HSE06@PBE gives ordered GaTe0.25Se0.25S0.5 in P3m1, No. 156 a calculated band gap of 0.95 eV.
HSE06 predicts that ordered Cd0.5Hg0.5Se0.5Te0.5 in P3m1, No. 156 has a calculated band gap of 0.31 eV.
PBEsol gives Cd3HgS4 in P3m1 (+1% uniaxial strain along [11-20]) a calculated band gap of 0.48 eV.
GW (G₀W₀@LDA) gives wurtzite CuI in P63mc a calculated band gap of 1.95 eV. In the lab, CuI (F-43m) shows a band gap of 2.95 eV.
revPBE gives ordered Zr0.75Hf0.25O2 in R-3m, No. 166 a calculated band gap of 3.28 eV.
r2SCAN gives VMo3Ge4Si4 in Imm2, No. 44 a calculated band gap of 0.00 eV.
rSCAN gives β-NaS in P63/mmc a calculated band gap of 1.58 eV.
HSE06 gives ordered Sc0.25Al0.75N in P3m1, No. 156 a calculated band gap of 4.30 eV.
PBEsol predicts that GaAlBN3 in P3m1 (at 10 GPa) has a calculated band gap of 2.70 eV.
LDA gives ordered AlP0.5As0.5 in R3m, No. 160 (+2.4% biaxial strain in the (0001) plane) a calculated band gap of 1.26 eV.
optB88-vdW predicts that NiAs-type NiBi (-1% uniaxial strain along [0001]) has a calculated band gap of 0.00 eV. Experimentally, unstrained NiBi (B8_1, P63/mmc) has a band gap of 0 eV (a metal, no gap).
GFN1-xTB (tight binding) predicts that ordered Hf0.25Ti0.75O2 in P2/m, No. 10 (-1.5% biaxial strain in the (001) plane, other dimensions held) has a calculated band gap of 1.48 eV.
HSE06@PBE predicts that ordered Ge1.5Si1.5N4 in P-6, No. 174 (-2% uniaxial strain along [11-20]) has a calculated band gap of 4.83 eV.
revTPSS gives TaNi3GeSi3 in Pm, No. 6 (+1.5% biaxial strain in the (001) plane) a calculated band gap of 0.00 eV.
r2SCAN gives LaLuAl2O6 in I-42m, No. 121 (at 12 GPa) a calculated band gap of 4.44 eV.
r2SCAN+rVV10 predicts that ordered Sn0.2Ge0.8Se0.2Te0.8 in Cm, No. 8 (-3% biaxial strain in the (100) plane) (remark: doubtful) has a calculated band gap of 0.34 eV.
HSE06 gives ScInGaN3 in P3m1, No. 156 (-2.4% biaxial strain in the (10-10) plane) a calculated band gap of 2.96 eV.
HSE06@PBE gives ordered LiTa0.5Nb0.5O3 in R3, No. 146 (+4.5% uniaxial strain along [1-100], other dimensions held) a calculated band gap of 5.25 eV.
WC gives Ta3W3N4 in P4mm (+1.5% uniaxial strain along [001]) a calculated band gap of 0.00 eV.
HSE06@PBE gives TaSbO5 in Pm, No. 6 (+1.6% biaxial strain in the (100) plane, other dimensions held) a calculated band gap of 2.83 eV.
LDA predicts that SrRuO3 in Pm-3m, No. 221 (on the lattice of SrHfO3) has a calculated band gap of 0.00 eV. Experimentally, unstrained SrRuO3 (phase not stated) has a band gap of 0 eV (metallic, no gap).
PBE gives In2AlAs2Sb in I-4m2, No. 119 a calculated band gap of 0.00 eV.
HSE06 predicts that an isolated sheet of Bi3SbSe6 has a calculated band gap of 1.25 eV.
HSEsol predicts that chalcopyrite CuGaS2 in I-42d (started as I-42d) has a calculated band gap of 1.89 eV. Experimentally, it has a band gap of 2.4 eV (chalcopyrite, 300 K).
PW91 gives Ga3AlP3As in R3m a calculated band gap of 1.49 eV.
r2SCAN predicts that PtHgIn in P3m1, No. 156 (-3.6% biaxial strain in the (0001) plane, other dimensions held) has a calculated band gap of 0.00 eV.
HSE06 gives Ba2ZrPbO6 in Fm-3m, No. 225 a calculated band gap of 3.34 eV.
rev-vdW-DF2 predicts that HfPtS2Se2 in P2/m, No. 10 has a calculated band gap of 0.43 eV.
HSE06@PBE predicts that rosiaite-type SrSb2O6 (-1% uniaxial strain along [0001]) has a calculated band gap of 4.68 eV. Experiment gives unstrained SrSb2O6 (P-31m) a band gap of 5.0 eV (powder, optical).
PBE gives RuNiCuAl in P4mm, No. 99 (+1% uniaxial strain along [001]) a calculated band gap of 0.00 eV.
LDA+SOC predicts that ordered CuIn0.5Ga0.5O2 in P-3m1, No. 164 (at 3 GPa) has a calculated band gap of 0.55 eV.
HSE06 predicts that Pb2ScTaS6 in C2/m (+1% uniaxial strain along [100]) has a calculated band gap of 1.25 eV.